Simulation summary

| Compound | Symmetry | System | Functional | Result | experimental value |
|---|---|---|---|---|---|
| ZnCd2Se3 | P3m1 | - | DFT-PBE | V/N 27.7 Å³ per atom | - |
| LaAlGe (lanthanum aluminum germanide) | I41md | - | DFT-PBEsol | elastic tensor component C33 170.7 GPa; elastic tensor component C44 61.69 GPa; VRH Poisson's ratio 0.227; vL (polycrystal) 5.074 km s⁻¹; S-wave velocity of the polycrystalline material 3.016 km s⁻¹; Debye characteristic temperature from elastic data 350.5 K | Debye temperature = 436 K (LaPtSi-type tetragonal, calorimetric, heat capacity) |
| ordered Hg0.5Zn0.5Te | P3m1 | ε_[0001] = +1.5%, uniaxial | PBE0 | calculated lowest direct bandgap 1.388 eV | - |
| Pd3CoGeSi3 | Pm | at a pressure of 4 GPa | optB86b-vdW | DOS within ~0.2 eV of EF 0.284 states/eV per atom | - |